Relaxed structures from a DFT study of Ca on Al's site in LaAlO3 (R-3c)

They can include metastable forms and reference structures, such as a clean host or a free molecule. Learned potentials proposed many of the starting structures, and made any amorphous part.

A periodic cell (Al15CaLa16O48, charge -1), relaxed in r2SCAN with forces of up to 0.16 eV/Å left:
80
Lattice="-5.3688 3.0997 8.7405 -5.3688 -3.0997 -8.7405 0 -6.1993 8.7405" pbc="T T T"
La -5.368 -3.098 -5.481
Al -2.685 -1.55 -4.37
O -5.249 -4.641 -3.281
O -6.764 -2.421 -3.275
O -4.082 -2.217 -3.263
Al -5.369 -3.099 -2.188
La -5.368 -6.158 -1.084
O -6.652 -3.987 -1.106
O -3.969 -3.768 -1.095
La -8.02 -1.575 -1.08
O -5.499 -1.556 -1.091
La -2.723 -1.562 -1.085
Al -2.685 -4.649 0.001
Al -5.369 0 0.001
Ca -0.001 -0.001 0.001
O -6.771 -5.594 1.04
O -2.493 -3.057 1.03
O -6.826 -0.631 1.049
La -5.371 -3.102 1.097
O -5.019 -7.574 1.199
O -4.072 -5.176 1.17
O -7.82 -3.17 1.152
O -9.425 -1.153 1.212
O -4.203 -0.935 1.157
O -1.651 -0.547 1.227
Al -5.354 -6.147 2.222
Al -8.017 -1.589 2.224
Al -2.736 -1.562 2.224
O -6.655 -7.168 3.216
O -1.214 -2.183 3.226
O -8.249 0.032 3.236
La -8.08 -4.671 3.276
La -2.651 -4.66 3.279
O -5.616 -4.642 3.292
O -3.923 -2.549 3.275
O -6.581 -2.129 3.285
La -5.377 0.035 3.278
O -3.959 -6.755 3.39
O -9.24 -2.509 3.383
O -2.922 -0.058 3.402
Al -5.37 -3.1 4.372
Al 0 -3.1 4.371
Al -2.685 1.55 4.371
O -7.817 -6.141 5.34
O -1.499 -3.692 5.358
O -6.779 0.556 5.352
La -5.362 -6.235 5.464
O -2.49 -6.231 5.505
O -4.158 -4.072 5.457
O -9.525 -4.017 5.517
O -6.817 -3.651 5.468
O -5.124 -1.559 5.451
La -8.089 -1.537 5.46
La -2.66 -1.528 5.466
O -4.085 0.969 5.526
Al -8.003 -4.638 6.52
Al -2.722 -4.61 6.518
Al -5.385 -0.052 6.52
O -9.088 -5.654 7.515
O -1.315 -5.048 7.531
O -5.722 1.374 7.544
O -6.535 -5.266 7.584
La -5.368 -3.1 7.646
O -2.92 -3.03 7.59
O -6.666 -1.024 7.572
O -3.912 -5.571 7.692
O -8.245 -3.142 7.711
O -3.969 -0.606 7.703
Al -2.685 -1.55 8.741
La -8.017 -4.639 9.825
O -5.241 -4.644 9.834
La -2.722 -4.625 9.822
O -6.771 -2.431 9.838
O -4.087 -2.212 9.849
La -5.371 -0.043 9.828
Al -5.37 -3.101 10.931
O -6.658 -3.981 12.006
O -3.975 -3.778 12.019
O -5.491 -1.56 12.025
La -5.372 -3.102 14.225

A periodic cell (Al15CaLa16O48, charge +1), relaxed in r2SCAN with forces of up to 0.13 eV/Å left:
80
Lattice="-5.3688 3.0997 8.7405 -5.3688 -3.0997 -8.7405 0 -6.1993 8.7405" pbc="T T T"
La -5.376 -3.063 -5.445
Al -5.364 -6.176 -4.351
Al -2.705 -1.545 -4.342
O -4.108 -2.27 -3.333
O -5.284 -4.677 -3.219
O -6.762 -2.427 -3.243
Al -5.327 -3.099 -2.196
La -5.415 -6.072 -1.069
O -3.923 -3.753 -1.118
O -5.359 -1.504 -1.123
La -2.764 -1.506 -1.056
O -6.606 -3.905 -1.02
La -7.811 -1.696 -0.975
Al -2.687 -4.621 0.016
Ca -5.342 -9.189 0.061
O -1.618 -0.716 1.019
O -6.802 -5.621 1.061
O -4.095 -5.224 1.104
O -2.593 -3.109 1.143
O -4.169 -0.883 1.149
O -6.778 -0.706 1.072
O -7.847 -3.199 1.214
La -5.323 -3.081 1.151
O -9.397 -1.122 1.2
O -5.016 -7.594 1.303
Al -5.345 -6.114 2.239
Al -2.693 -1.532 2.203
Al -8.011 -1.576 2.257
O -5.535 -4.549 3.224
O -1.188 -2.15 3.23
O -8.203 0.072 3.226
O -2.725 0.058 3.227
O -6.628 -7.015 3.346
La -8.047 -4.673 3.263
La -2.698 -4.589 3.263
O -6.576 -2.109 3.323
La -5.334 0.022 3.272
O -3.94 -6.701 3.416
O -3.913 -2.377 3.359
O -9.215 -2.467 3.472
Al -8.062 -7.736 4.398
Al -5.363 -3.08 4.39
O -1.49 -3.767 5.304
O -4.097 0.698 5.291
O -4.138 -4.068 5.424
O -6.794 -3.733 5.425
La -2.671 -1.506 5.442
O -6.781 0.578 5.386
O -7.934 -6.179 5.498
La -5.36 -6.216 5.459
La -8.047 -1.498 5.468
O -2.575 -6.272 5.596
O -9.556 -4.082 5.645
O -5.223 -1.651 5.573
Al -7.959 -4.583 6.457
Al -2.729 -4.581 6.527
Al -5.328 -0.072 6.469
O -4.373 2.444 7.094
O -5.507 1.539 7.397
O -2.879 -2.949 7.512
O -1.34 -5.019 7.585
O -4.018 -5.423 7.712
O -6.803 -5.345 7.703
O -8.24 -3.181 7.695
La -5.349 -3.072 7.661
O -6.623 -0.814 7.689
O -3.943 -0.564 7.703
Al -5.388 -6.171 8.773
Al -2.694 -1.555 8.756
O -6.769 -2.409 9.829
O -4.104 -2.25 9.782
O -5.299 -4.645 9.869
La -2.716 -4.65 9.851
La -5.37 -0.008 9.863
La -7.957 -4.576 9.964
Al -5.354 -3.07 10.899
O -6.677 -3.92 12.014
O -3.964 -3.744 11.999
O -5.43 -1.499 11.968
La -5.517 -3.026 14.007

A periodic cell (Al15CaLa16O48, atomic moments summing to 0.9 μB), relaxed in r2SCAN with forces of up to 0.17 eV/Å left:
80
Lattice="-5.3688 3.0997 8.7405 -5.3688 -3.0997 -8.7405 0 -6.1993 8.7405" pbc="T T T"
La -5.364 -3.1 -5.467
Al -8.052 -1.553 -4.365
Al -2.684 -1.553 -4.366
O -5.253 -4.642 -3.28
O -6.767 -2.423 -3.273
O -4.083 -2.221 -3.263
Al -5.369 -3.103 -2.187
La -5.366 -6.149 -1.089
O -6.656 -3.983 -1.104
O -3.971 -3.775 -1.094
La -8.011 -1.594 -1.072
O -5.492 -1.558 -1.089
La -2.725 -1.569 -1.091
Ca -10.735 -0.005 0.005
Al -5.368 -0.003 0.005
O -6.763 -5.59 1.041
O -2.495 -3.056 1.031
La -5.371 -3.105 1.103
O -6.824 -0.636 1.052
O -5.03 -7.584 1.218
O -4.066 -5.183 1.172
O -7.824 -3.171 1.152
O -9.42 -1.148 1.213
O -4.194 -0.932 1.159
O -1.642 -0.543 1.247
Al -5.348 -6.138 2.225
Al -8.015 -1.594 2.228
Al -2.736 -1.579 2.227
O -6.649 -7.147 3.237
O -1.221 -2.195 3.233
O -8.242 0.029 3.24
La -8.074 -4.665 3.276
La -2.648 -4.661 3.287
O -5.604 -4.639 3.293
O -3.924 -2.542 3.28
O -6.586 -2.134 3.289
La -5.377 0.025 3.282
O -3.953 -6.763 3.386
O -9.25 -2.501 3.377
O -2.903 -0.051 3.387
Al -5.368 -3.102 4.374
Al 0.001 -3.103 4.374
O -7.832 -6.154 5.363
O -1.488 -3.702 5.37
O -6.782 0.558 5.362
La -5.357 -6.231 5.466
O -2.494 -6.234 5.508
O -4.152 -4.069 5.46
O -9.514 -4.011 5.514
O -6.811 -3.664 5.469
O -5.132 -1.566 5.456
La -8.09 -1.546 5.462
La -2.662 -1.539 5.471
O -4.086 0.943 5.513
Al -8 -4.625 6.523
Al -2.722 -4.612 6.52
Al -5.388 -0.066 6.524
O -9.091 -5.664 7.503
O -1.315 -5.055 7.534
O -5.705 1.377 7.534
O -6.541 -5.275 7.588
O -2.91 -3.034 7.595
O -6.671 -1.021 7.576
O -3.911 -5.569 7.697
O -8.24 -3.149 7.718
La -5.366 -3.099 7.65
O -3.971 -0.615 7.706
Al -8.052 -1.554 8.745
Al -2.684 -1.553 8.745
La -8.01 -4.634 9.837
O -5.243 -4.648 9.838
La -2.726 -4.612 9.823
O -6.765 -2.429 9.845
La -5.366 -0.06 9.836
O -4.079 -2.223 9.854
Al -5.366 -3.103 10.936
O -6.652 -3.985 12.013
O -3.969 -3.782 12.024
O -5.484 -1.564 12.03
La -5.372 -3.105 14.219

A periodic cell (Al39CaLa40O120, charge -1), relaxed in r2SCAN:
200
Lattice="-2.6844 -4.6495 13.1107 8.0532 7.7492 8.7405 -13.4219 1.5498 4.3702" pbc="T T T"
Ca 0 0 0
La -5.379 0.005 3.285
La -0.001 -0.004 3.276
O -1.27 2.161 3.277
O -2.925 -0.037 3.379
O 1.432 2.541 3.367
Al -8.035 1.558 4.37
Al -2.695 1.551 4.379
O -2.513 3.117 5.448
La -2.676 -1.546 5.466
O -6.792 0.638 5.478
O -1.426 0.646 5.477
O -9.465 0.926 5.454
O 1.259 0.912 5.471
O -4.125 0.977 5.493
O -7.879 3.103 5.475
La -5.37 3.111 5.466
La -0.001 3.091 5.464
O 2.871 3.082 5.504
Al -5.363 0.012 6.557
Al -0.001 0 6.558
Al -2.684 4.65 6.555
Al 2.682 4.641 6.556
O -3.914 -0.607 7.607
La -2.685 1.558 7.643
O -9.318 3.743 7.646
O -3.954 3.721 7.625
O 1.411 3.736 7.644
O -6.605 -0.931 7.656
O -1.255 -0.911 7.652
O -9.27 -0.602 7.66
O -0.159 1.547 7.656
O -10.906 1.563 7.656
La -8.053 1.566 7.651
O -5.553 1.551 7.669
O -6.637 4.029 7.663
O -1.272 4.003 7.653
O 4.095 4.022 7.668
La 5.34 6.187 7.651
Al -8.053 -1.55 8.74
Al -2.692 -1.538 8.73
Al -5.366 3.103 8.739
Al -0.003 3.098 8.741
Al -10.739 3.107 8.751
O -4.175 -2.127 9.742
O -1.442 -2.454 9.831
O -13.268 0.003 9.833
La -10.746 0.002 9.837
O -7.87 -0.004 9.847
La -5.373 0.018 9.828
O -2.525 0.008 9.832
La -0.011 0.012 9.834
O -9.472 2.175 9.828
O -4.1 2.189 9.825
O 1.265 2.193 9.831
O -1.416 2.463 9.836
La -8.066 4.64 9.837
O -5.159 4.64 9.813
La -2.67 4.648 9.835
La 2.673 4.637 9.832
O 0.155 4.65 9.826
O -1.435 6.83 9.847
O 1.223 7.121 9.809
O -6.79 2.482 9.854
O 3.849 6.798 9.875
O 6.416 7.159 9.958
Al -5.416 -3.056 10.883
Al -8.061 1.55 10.933
Al -2.684 1.557 10.922
Al 2.684 1.55 10.926
Al -5.383 6.142 10.885
Al 0.001 6.198 10.922
Al 5.312 6.18 10.966
O -4.026 -3.53 11.9
O -5.674 7.569 11.918
O -10.915 -1.569 12.039
La -8.074 -1.55 12.015
O -5.616 -1.483 11.973
La -2.687 -1.519 12.022
O -0.174 -1.54 12.032
O -9.323 0.612 12.012
O -3.954 0.647 12.014
O 1.421 0.628 11.998
O -11.997 0.912 12.01
O -1.26 0.924 12.017
O -6.647 0.96 12.045
La -10.75 3.097 12.021
O -8.277 3.077 12.039
La -5.363 3.088 12.021
O -2.843 3.1 12.011
La 0.004 3.098 12.023
O 2.513 3.088 12.032
O -6.653 5.173 11.964
O 4.114 5.231 12.022
O -1.247 5.275 12.016
O -3.933 5.556 12.03
O 1.434 5.558 12.001
La -2.656 7.73 12.025
O -0.147 7.746 12.022
Al -10.742 0.003 13.11
Al -5.388 0.012 13.107
Al 0.008 0.016 13.114
Al -8.061 4.634 13.108
Al -2.666 4.638 13.115
Al 2.689 4.647 13.111
O -7.906 -3.096 14.199
La -5.397 -3.08 14.197
O -9.488 -0.909 14.22
O -4.121 -0.906 14.192
O -12.167 -0.581 14.199
O -6.806 -0.627 14.205
O -10.566 1.563 14.189
La -8.057 1.551 14.199
O -5.211 1.55 14.21
La -2.692 1.561 14.201
O 0.223 1.573 14.183
La 2.696 1.552 14.202
O -6.793 3.726 14.204
O -1.406 3.689 14.176
O 3.944 3.738 14.211
O -9.475 4.022 14.223
O -4.1 4.003 14.207
O 1.269 4.038 14.209
O -2.437 6.132 14.248
O -7.88 6.19 14.189
La -5.37 6.168 14.2
La 0.02 6.2 14.205
O 2.861 6.219 14.182
O -2.379 -2.919 14.303
O -1.401 -0.523 14.258
O -4.028 8.179 14.32
Al -13.366 -1.53 15.255
Al -8.055 -1.548 15.3
Al -2.671 -1.493 15.337
Al -5.37 3.093 15.3
Al 0.008 3.1 15.288
Al -2.638 7.706 15.338
O -14.469 -2.509 16.263
O -11.903 -2.148 16.346
O -9.276 -2.472 16.412
O -6.618 -2.18 16.374
La -10.725 0.013 16.39
O -8.208 0 16.396
La -5.384 0.002 16.387
O -2.895 0.009 16.408
La 0.012 0.009 16.385
O -6.637 2.186 16.385
O -1.263 2.167 16.368
O -9.318 2.458 16.391
O -3.954 2.461 16.397
O 1.419 2.475 16.394
La -8.041 4.639 16.388
O -5.528 4.642 16.39
La -2.68 4.63 16.392
La 2.694 4.648 16.382
O 5.216 4.647 16.388
O -0.182 4.654 16.374
O -6.612 7.104 16.39
O -3.877 6.777 16.48
Al -2.688 1.547 17.482
Al 2.685 1.543 17.47
Al -8.05 1.551 17.481
Al -5.361 6.188 17.491
La -13.393 -1.537 18.57
O -12.149 0.627 18.553
O -6.782 0.646 18.569
O -1.417 0.621 18.558
O -9.464 0.914 18.578
O -4.1 0.928 18.597
O 1.265 0.907 18.576
O -7.895 3.103 18.565
La -5.369 3.092 18.579
O -2.501 3.099 18.552
La -0.001 3.085 18.57
O 2.852 3.087 18.565
O -4.139 5.256 18.615
O 1.217 5.252 18.561
O -6.798 5.562 18.57
O -1.448 5.58 18.565
Al -10.735 0.008 19.665
Al -2.69 4.638 19.664
Al -8.051 4.65 19.663
O -0.175 1.547 20.747
O -10.925 1.567 20.718
O -3.928 3.673 20.729
O -6.627 4.004 20.745
O -1.261 4.012 20.744
O -5.54 1.532 20.774
La -2.685 1.538 20.756
La -8.052 1.558 20.758
O -9.313 3.738 20.75
O 1.412 3.725 20.767
La -5.377 6.197 20.755
Al -5.358 3.099 21.843
Al -0.018 3.092 21.851
O -5.128 4.687 22.842
O -9.485 2.108 22.854
O -6.784 2.488 22.945
La -2.674 4.645 22.936
La -8.053 4.652 22.945

A periodic cell (Al15CaLa16O48, charge -1), relaxed in HSE06:
80
Lattice="-5.3688 3.0997 8.7405 -5.3688 -3.0997 -8.7405 0 -6.1993 8.7405" pbc="T T T"
La -5.372 -3.1 -5.483
Al -2.685 -1.55 -4.369
O -5.219 -4.637 -3.285
O -6.776 -2.443 -3.275
O -4.094 -2.191 -3.259
Al -5.369 -3.099 -2.188
La -5.367 -6.158 -1.084
O -6.641 -4.013 -1.111
O -3.958 -3.75 -1.097
La -8.019 -1.579 -1.079
O -5.527 -1.56 -1.088
La -2.727 -1.568 -1.082
Al -2.685 -4.65 0.001
Al -5.37 0 0.001
Ca -0.001 -0.001 0.001
O -6.782 -5.61 1.041
O -2.469 -3.057 1.029
O -7.797 -3.164 1.145
La -5.368 -3.097 1.104
O -6.836 -0.604 1.054
O -5.002 -7.577 1.188
O -4.083 -5.155 1.171
O -9.435 -1.159 1.206
O -4.21 -0.949 1.155
O -1.653 -0.526 1.225
Al -5.352 -6.154 2.218
Al -8.024 -1.588 2.22
Al -2.731 -1.557 2.219
O -6.643 -7.191 3.217
O -1.204 -2.166 3.228
O -8.276 0.027 3.244
La -8.075 -4.672 3.279
La -2.655 -4.66 3.285
O -5.633 -4.646 3.293
O -3.914 -2.564 3.27
O -6.576 -2.115 3.284
La -5.379 0.028 3.28
O -3.949 -6.741 3.389
O -9.232 -2.532 3.379
O -2.946 -0.059 3.404
Al -5.369 -3.1 4.371
Al -0.001 -3.1 4.371
Al -2.685 1.55 4.371
O -7.793 -6.141 5.338
O -1.506 -3.669 5.364
O -5.106 -1.554 5.449
O -6.791 0.54 5.354
La -5.36 -6.229 5.462
O -2.463 -6.227 5.499
O -4.164 -4.085 5.458
O -9.535 -4.035 5.514
O -6.825 -3.636 5.472
La -8.085 -1.541 5.458
La -2.664 -1.528 5.463
O -4.096 0.99 5.526
Al -8.009 -4.643 6.523
Al -2.716 -4.612 6.523
Al -5.388 -0.046 6.525
O -9.086 -5.673 7.517
O -1.304 -5.041 7.536
O -6.529 -5.25 7.587
La -5.371 -3.101 7.638
O -2.942 -3.035 7.598
O -6.657 -1.045 7.572
O -5.738 1.377 7.554
O -3.904 -5.596 7.688
O -8.27 -3.143 7.714
O -3.956 -0.59 7.701
Al -2.685 -1.55 8.742
La -8.013 -4.633 9.825
O -5.213 -4.64 9.83
La -2.72 -4.62 9.821
O -6.781 -2.449 9.839
La -5.371 -0.04 9.825
O -4.099 -2.186 9.853
Al -5.37 -3.101 10.931
O -6.645 -4.009 12.001
O -3.963 -3.757 12.017
O -5.521 -1.563 12.027
La -5.366 -3.101 14.225

A periodic cell (Al15CaLa16O48, net moment 1 μB), relaxed in HSE06:
80
Lattice="-5.3688 3.0997 8.7405 -5.3688 -3.0997 -8.7405 0 -6.1993 8.7405" pbc="T T T"
La -5.392 -3.07 -5.431
O -5.212 -4.624 -3.319
O -6.783 -2.425 -3.257
O -4.096 -2.183 -3.259
Al -5.357 -3.104 -2.188
La -7.989 -1.594 -1.155
La -5.38 -6.178 -1.081
O -6.629 -4.026 -1.126
O -3.952 -3.761 -1.116
O -5.521 -1.569 -1.075
La -2.705 -1.547 -1.08
Al -2.703 -4.656 -0.016
Al -8.045 -4.644 -0.005
Ca -10.706 -0.031 0.042
O -2.511 -3.057 1.012
O -6.913 -0.574 1.012
O -6.772 -5.587 1.05
O -7.798 -3.121 1.107
La -5.35 -3.11 1.092
O -5.001 -7.584 1.186
O -4.074 -5.175 1.165
O -4.257 -0.933 1.184
O -1.687 -0.532 1.197
O -9.567 -1.233 1.467
Al -5.345 -6.159 2.216
Al -7.94 -1.551 2.2
Al -2.744 -1.551 2.22
O -6.654 -7.169 3.212
O -1.237 -2.181 3.232
La -8.042 -4.707 3.251
O -5.611 -4.652 3.302
La -2.674 -4.656 3.298
O -3.923 -2.558 3.269
O -9.29 -2.483 3.275
O -6.582 -2.131 3.274
O -8.23 0.017 3.277
La -5.364 0.045 3.299
O -3.946 -6.756 3.38
O -2.929 -0.053 3.412
Al -5.365 -3.093 4.368
Al -0.055 -3.096 4.365
O -7.789 -6.129 5.324
O -9.462 -3.963 5.401
O -1.473 -3.678 5.408
O -5.121 -1.529 5.423
O -6.783 0.592 5.406
La -5.344 -6.211 5.465
O -2.472 -6.209 5.487
O -4.137 -4.055 5.465
O -6.795 -3.626 5.48
La -8.06 -1.52 5.484
La -2.676 -1.541 5.466
O -4.097 1.006 5.523
Al -7.994 -4.637 6.509
Al -2.701 -4.624 6.538
Al -5.375 -0.045 6.529
O -9.121 -5.669 7.47
O -6.537 -5.259 7.574
O -1.289 -5.103 7.55
La -5.353 -3.122 7.621
O -2.909 -3.065 7.625
O -6.658 -1.061 7.564
O -5.682 1.329 7.633
O -3.913 -5.597 7.686
O -8.28 -3.153 7.706
O -3.936 -0.626 7.666
Al -5.387 -6.196 8.74
La -8.001 -4.567 9.84
O -5.233 -4.63 9.821
La -2.724 -4.629 9.81
O -6.776 -2.428 9.835
La -5.45 -0.127 9.781
O -4.088 -2.182 9.86
Al -5.367 -3.1 10.934
O -6.643 -4.001 12.001
O -3.963 -3.756 12.011
O -5.534 -1.56 12.028
Al -8.047 -4.646 13.118
Al -2.687 -4.64 13.104
La -5.366 -3.086 14.222

A periodic cell (Al15CaLa16O48, charge +1), relaxed in HSE06 with forces of up to 0.12 eV/Å left:
80
Lattice="-5.3688 3.0997 8.7405 -5.3688 -3.0997 -8.7405 0 -6.1993 8.7405" pbc="T T T"
La -5.372 -3.056 -5.438
Al -5.364 -6.176 -4.35
Al -2.703 -1.547 -4.341
O -6.77 -2.45 -3.251
O -4.113 -2.253 -3.328
O -5.254 -4.678 -3.215
Al -5.327 -3.098 -2.196
La -5.408 -6.069 -1.071
O -3.916 -3.727 -1.109
O -5.38 -1.498 -1.132
La -2.775 -1.499 -1.054
O -6.603 -3.917 -1.027
La -7.811 -1.695 -0.972
Al -2.686 -4.621 0.016
Ca -5.353 -9.193 0.071
O -1.632 -0.696 1.025
O -6.807 -5.641 1.052
O -4.099 -5.199 1.113
O -2.558 -3.111 1.146
O -4.179 -0.91 1.138
O -6.789 -0.685 1.072
O -7.821 -3.197 1.21
La -5.33 -3.082 1.159
O -9.409 -1.14 1.197
O -4.988 -7.594 1.292
Al -5.341 -6.121 2.234
Al -2.694 -1.531 2.203
Al -8.015 -1.576 2.254
O -5.559 -4.554 3.224
O -1.18 -2.127 3.24
O -8.229 0.07 3.228
O -2.756 0.06 3.223
O -6.616 -7.04 3.336
La -8.039 -4.667 3.258
La -2.699 -4.584 3.271
O -6.57 -2.089 3.327
La -5.325 0.016 3.271
O -3.93 -6.685 3.419
O -3.907 -2.398 3.352
O -9.209 -2.49 3.466
Al -8.06 -7.736 4.396
Al -5.363 -3.081 4.388
O -1.492 -3.749 5.313
O -4.107 0.717 5.291
La -5.355 -6.218 5.449
O -4.141 -4.087 5.418
O -6.798 -3.712 5.432
La -2.68 -1.506 5.437
O -6.787 0.556 5.38
O -7.902 -6.18 5.498
La -8.052 -1.502 5.461
O -2.548 -6.276 5.599
O -9.559 -4.109 5.641
O -5.195 -1.653 5.574
Al -7.956 -4.579 6.454
Al -2.724 -4.58 6.53
Al -5.328 -0.072 6.468
O -4.401 2.425 7.116
O -5.519 1.551 7.388
O -2.903 -2.946 7.51
O -1.338 -4.999 7.601
O -4.013 -5.439 7.708
O -6.801 -5.323 7.71
O -8.266 -3.179 7.693
La -5.347 -3.066 7.659
O -6.618 -0.837 7.682
O -3.937 -0.543 7.707
Al -5.39 -6.172 8.773
Al -2.694 -1.552 8.755
O -6.774 -2.432 9.824
O -4.109 -2.23 9.788
La -2.728 -4.651 9.851
O -5.274 -4.647 9.873
La -5.369 -0.02 9.867
La -7.954 -4.579 9.962
Al -5.352 -3.069 10.899
O -6.666 -3.94 12.011
O -3.955 -3.716 12.007
O -5.462 -1.501 11.969
La -5.509 -3.032 14.006

A periodic cell (Al15CaLa16O48, charge +1), relaxed in DD-RSH-CAM with forces of up to 0.11 eV/Å left:
80
Lattice="-5.3688 3.0997 8.7405 -5.3688 -3.0997 -8.7405 0 -6.1993 8.7405" pbc="T T T"
La -5.367 -3.055 -5.431
Al -5.364 -6.173 -4.352
Al -2.701 -1.547 -4.341
O -6.765 -2.45 -3.256
O -4.109 -2.255 -3.324
O -5.253 -4.679 -3.212
Al -5.327 -3.098 -2.197
La -5.409 -6.064 -1.072
O -3.92 -3.727 -1.105
O -5.381 -1.494 -1.137
La -2.781 -1.499 -1.051
O -6.603 -3.916 -1.032
La -7.812 -1.699 -0.978
Al -2.686 -4.618 0.019
Ca -5.364 -9.2 0.078
O -1.637 -0.702 1.036
O -6.805 -5.628 1.054
O -4.095 -5.208 1.109
O -2.565 -3.113 1.15
O -4.18 -0.906 1.136
O -6.788 -0.688 1.067
O -7.833 -3.195 1.205
La -5.334 -3.084 1.155
O -9.406 -1.133 1.206
O -4.997 -7.588 1.287
Al -5.339 -6.124 2.232
Al -2.696 -1.53 2.204
Al -8.017 -1.574 2.251
O -5.544 -4.557 3.225
O -1.184 -2.127 3.248
O -8.219 0.069 3.233
O -2.758 0.062 3.222
O -6.618 -7.039 3.335
La -8.034 -4.67 3.256
La -2.697 -4.58 3.267
O -3.914 -2.39 3.349
O -6.576 -2.101 3.321
La -5.33 0.021 3.276
O -3.93 -6.694 3.416
O -9.213 -2.488 3.465
Al -8.06 -7.736 4.395
Al -5.362 -3.079 4.388
O -1.479 -3.757 5.317
O -4.099 0.714 5.298
La -5.356 -6.217 5.447
O -4.132 -4.075 5.419
O -6.788 -3.719 5.428
La -2.679 -1.507 5.437
O -6.786 0.564 5.382
O -7.9 -6.179 5.495
La -8.052 -1.499 5.461
O -2.555 -6.272 5.592
O -9.548 -4.109 5.638
O -5.207 -1.648 5.568
Al -7.945 -4.575 6.447
Al -2.722 -4.577 6.533
Al -5.33 -0.072 6.466
O -4.417 2.408 7.128
O -5.511 1.535 7.396
O -2.895 -2.947 7.516
O -1.346 -5.008 7.597
O -4.018 -5.437 7.709
O -6.805 -5.32 7.708
O -8.26 -3.171 7.683
La -5.347 -3.064 7.661
O -6.622 -0.834 7.683
O -3.941 -0.558 7.702
Al -5.391 -6.171 8.773
Al -2.694 -1.552 8.754
O -6.77 -2.43 9.822
O -4.106 -2.234 9.789
O -5.275 -4.649 9.875
La -2.73 -4.645 9.852
La -5.375 -0.024 9.872
La -7.948 -4.573 9.969
Al -5.351 -3.069 10.899
O -6.667 -3.932 12.012
O -3.957 -3.717 12.008
O -5.456 -1.501 11.968
La -5.506 -3.033 14.004

A periodic cell (Al15CaLa16O48, net moment 1 μB), relaxed in DD-RSH-CAM:
80
Lattice="-5.3688 3.0997 8.7405 -5.3688 -3.0997 -8.7405 0 -6.1993 8.7405" pbc="T T T"
La -5.374 -3.092 -5.479
Al -5.366 -6.194 -4.37
Al -2.693 -1.55 -4.36
O -5.232 -4.631 -3.283
O -6.793 -2.457 -3.262
O -4.1 -2.195 -3.259
Al -5.366 -3.099 -2.191
La -5.411 -6.118 -1.094
O -6.649 -3.998 -1.097
O -3.967 -3.764 -1.096
O -5.514 -1.554 -1.092
La -2.711 -1.574 -1.067
La -7.977 -1.687 -1.033
Al -2.692 -4.665 0.004
O -2.483 -3.072 1.035
O -6.786 -5.62 1.065
La -5.341 -3.099 1.124
O -4.178 -0.938 1.141
O -6.801 -0.612 1.078
O -5.035 -7.602 1.228
O -4.08 -5.176 1.171
O -7.796 -3.178 1.154
O -9.378 -1.133 1.154
O -1.6 -0.553 1.206
Al -5.345 -6.144 2.232
Al -8.021 -1.58 2.217
Al -2.71 -1.553 2.204
La -8.075 -4.641 3.249
O -1.212 -2.169 3.233
O -6.662 -7.095 3.348
O -5.607 -4.624 3.292
La -2.66 -4.634 3.281
O -9.26 -2.505 3.345
O -3.918 -2.525 3.274
O -6.596 -2.125 3.295
O -8.27 0.029 3.253
La -5.368 0.01 3.283
O -3.945 -6.743 3.389
O -2.906 -0.043 3.363
Al -5.37 -3.097 4.376
Al -2.715 1.489 4.377
O -1.496 -3.676 5.365
La -8.093 -1.529 5.444
La -2.679 -1.548 5.449
O -6.796 0.558 5.36
O -7.883 -6.175 5.463
La -5.31 -6.224 5.495
O -2.5 -6.225 5.495
O -4.148 -4.065 5.467
O -9.51 -3.997 5.499
O -6.82 -3.664 5.467
O -5.132 -1.562 5.454
O -4.103 0.941 5.508
Al -2.702 -4.613 6.529
Al -7.993 -4.547 6.548
Al -5.397 -0.056 6.526
O -9.073 -5.804 7.269
O -1.287 -5.055 7.52
O -6.549 -5.228 7.617
O -2.908 -3.045 7.611
O -6.681 -1.071 7.562
O -5.725 1.344 7.576
O -3.909 -5.58 7.691
La -5.348 -3.096 7.654
O -3.962 -0.634 7.707
O -8.314 -3.191 7.755
Ca -10.696 -6.195 8.702
Al -5.368 -6.192 8.749
Al -2.685 -1.573 8.76
La -2.712 -4.644 9.822
O -6.775 -2.454 9.844
La -5.38 -0.024 9.823
La -7.982 -4.62 9.91
O -5.203 -4.64 9.85
O -4.092 -2.193 9.864
Al -5.356 -3.097 10.936
O -6.652 -4.007 11.998
O -3.957 -3.748 12.045
O -5.516 -1.563 12.029
La -5.401 -3.109 14.172
